Calculated properties

ordered Ga$_{0.25}$Al$_{0.75}$As$_{0.75}$Sb$_{0.25}$ (space group P3m1, #156) was studied in DFT (r2SCAN), where its lattice parameter a equals 4.089 Å, its cell parameter along the c axis equals 13.50 Å, its ρ$_{calc}$ equals 4.224 g/cm³ and its average nearest-neighbour interatomic distance equals 2.486 Å.

AgAl$_{5}$ (space group P-1, #2) was studied in DFT-PBEsol, where its lattice parameter a equals 2.858 Å, its lattice parameter b equals 4.875 Å, its cell parameter along the c axis equals 7.516 Å, its ρ$_{calc}$ equals 4.134 g/cm³ and its average nearest-neighbour interatomic distance equals 2.813 Å.

SrMg$_{2}$H$_{6}$ (space group P-31m, #162) (biaxially strained by -0.75% in the (11-20) plane) was studied in hybrid DFT (HSE06), where its lattice parameter a equals 5.117 Å, its cell parameter along the c axis equals 5.091 Å, its ρ$_{calc}$ equals 2.034 g/cm³, its average nearest-neighbour interatomic distance equals 1.992 Å, its minimum first-shell coordination distance d$_{min}$ of Sr equals 2.414 Å and its longest center-to-vertex distance in the Sr coordination polyhedron equals 2.419 Å.

ordered Sc$_{0.2}$Ga$_{0.4}$Al$_{0.4}$N (space group R3m, #160) (biaxially strained by +1% in the (0001) plane) was studied in hybrid DFT (HSE06), where its lattice parameter a equals 3.221 Å, its cell parameter along the c axis equals 39.19 Å, its ρ$_{calc}$ equals 4.362 g/cm³, its average nearest-neighbour interatomic distance equals 1.936 Å, its minimum first-shell coordination distance d$_{min}$ of N equals 1.886 Å and its longest center-to-vertex distance in the N coordination polyhedron equals 2.123 Å.

LiSnBr$_{3}$ (space group P2$_{1}$/m, #11) was studied in DFT (r2SCAN), where its lattice parameter a equals 7.246 Å, its lattice parameter b equals 4.344 Å, its cell parameter along the c axis equals 10.22 Å, its ρ$_{calc}$ equals 3.773 g/cm³, its average nearest-neighbour interatomic distance equals 2.669 Å and its conventional-cell β equals 90.77 °.

In3Al3N2As4 (space group P3m1) was studied in DFT (r2SCAN), where its lattice parameter a equals 3.896 Å, its cell parameter along the c axis equals 19.17 Å, its ρ$_{calc}$ equals 4.962 g/cm³ and its average nearest-neighbour interatomic distance equals 2.297 Å.

Within DFT (r2SCAN), KSnO$_{3}$ (space group P4mm, #99) is found to have a lattice parameter a of 3.773 Å, a cell parameter along the c axis of 5.791 Å, a ρ$_{calc}$ of 4.147 g/cm³ and an average nearest-neighbour interatomic distance of 2.150 Å.

SrMg$_{2}$Ti$_{2}$O$_{7}$ (space group Imm2, #44) (-3% axial strain in the [100] direction) was studied in DFT (r2SCAN), where its lattice parameter a equals 3.841 Å, its lattice parameter b equals 16.69 Å, its cell parameter along the c axis equals 4.139 Å, its ρ$_{calc}$ equals 4.305 g/cm³, its average nearest-neighbour interatomic distance equals 1.962 Å and its minimum first-shell coordination distance d$_{min}$ of Mg equals 1.964 Å.

ordered Rb$_{0.5}$K$_{0.5}$BrF (space group Cmcm, #63) (biaxially strained by -1.5% in the (100) plane) was studied in DFT (r2SCAN), where its lattice parameter a equals 5.643 Å, its lattice parameter b equals 19.22 Å, its cell parameter along the c axis equals 5.504 Å, its ρ$_{calc}$ equals 3.586 g/cm³, its average nearest-neighbour interatomic distance equals 2.487 Å and its minimum first-shell coordination distance d$_{min}$ of F equals 2.437 Å.

Within DFT (r2SCAN), TaAu (space group Cmme, #67) (under 5 GPa pressure) is found to have a lattice parameter a of 3.799 Å, a lattice parameter b of 4.204 Å, a cell parameter along the c axis of 8.595 Å, a ρ$_{calc}$ of 18.29 g/cm³, an average nearest-neighbour interatomic distance of 2.818 Å and a minimum first-shell coordination distance d$_{min}$ of Ta of 2.818 Å.

Zn4As2IBr (space group I-4) was studied in DFT (r2SCAN), where its lattice parameter a equals 5.930 Å, its cell parameter along the c axis equals 11.89 Å, its ρ$_{calc}$ equals 4.908 g/cm³, its average nearest-neighbour interatomic distance equals 2.477 Å, its minimum first-shell coordination distance d$_{min}$ of I equals 2.843 Å and its longest center-to-vertex distance in the I coordination polyhedron equals 2.843 Å.

Within DFT (r2SCAN), SrGa2S2Se2 (space group Cccm) is found to have a lattice parameter a of 6.169 Å, a lattice parameter b of 10.74 Å, a cell parameter along the c axis of 10.81 Å, a ρ$_{calc}$ of 4.163 g/cm³, an average nearest-neighbour interatomic distance of 2.448 Å and an average distance from Ga to its 4 nearest neighbors of 2.359 Å.

bcc SF$_{6}$ was studied in HSE06+D3 (remark: doubtful: two programs disagree under rVV10), where its lattice parameter a equals 5.775 Å. In experiments on it, a = 5.89 Å (190 K, neutron powder diffraction).

AgAsO$_{3}$ (space group C2/m, #12) was studied in DFT (r2SCAN), where its lattice parameter a equals 4.998 Å, its lattice parameter b equals 8.442 Å, its cell parameter along the c axis equals 6.243 Å, its ρ$_{calc}$ equals 6.290 g/cm³, its average nearest-neighbour interatomic distance equals 1.933 Å and its conventional-cell β equals 112.3 °.

Within DFT (r2SCAN), MnGaSi (space group I4/mmm) (-1% biaxial strain in the (001) plane) is found to have a lattice parameter a of 2.911 Å, a cell parameter along the c axis of 18.44 Å, a ρ$_{calc}$ of 6.490 g/cm³, an average nearest-neighbour interatomic distance of 2.386 Å, a minimum first-shell coordination distance d$_{min}$ of Si of 2.317 Å and a longest center-to-vertex distance in the Si coordination polyhedron of 2.911 Å.

RbBa$_{2}$TaO$_{5}$ (space group Immm, #71) was studied in DFT (r2SCAN), where its lattice parameter a equals 4.060 Å, its lattice parameter b equals 6.530 Å, its cell parameter along the c axis equals 12.08 Å, its ρ$_{calc}$ equals 6.442 g/cm³ and its average nearest-neighbour interatomic distance equals 2.276 Å.